Calculated properties

## Al2SiO2N2 (P21/m)
HSE06 results
calculated smallest valence-to-conduction band separation at the same k-point: 5.10 eV
experimental value: Al2SiO2N2 (beta-sialon, P63/m): band gap = 5.0 eV (ceramic)

## Y4Mg2Se3S5 (R3m)
HSE06 results
calculated smallest valence-to-conduction band separation at the same k-point: 2.48 eV

## Cs-Ca-Bi compound CsCaBi (P4/nmm)
HSE06 results
calculated smallest valence-to-conduction band separation at the same k-point: 1.81 eV

## Cs-Mg-Sn compound Cs2MgSn4 (F-43m)
HSE06 results
calculated smallest valence-to-conduction band separation at the same k-point: 1.25 eV

## RbNaMoO4 (rubidium sodium molybdenum oxide) (Pna21)
r2SCANh results
calculated smallest valence-to-conduction band separation at the same k-point: 5.94 eV
calculated density: 3.30 g/cm^3
formation energy ΔEcp relative to the most competing phases: 30 meV atom⁻¹

## CrO(SO4) (Cm)
r2SCAN+U results
calculated smallest valence-to-conduction band separation at the same k-point: 0.87 eV

## Ag2TiF7 (silver titanium fluoride) (P21)
r2SCAN+U results
calculated smallest valence-to-conduction band separation at the same k-point: 0.63 eV

## Cs-Rb-Ag-Bi compound Cs2RbAg3Bi2 (R-3m)
HSE06 results
calculated smallest valence-to-conduction band separation at the same k-point: 1.96 eV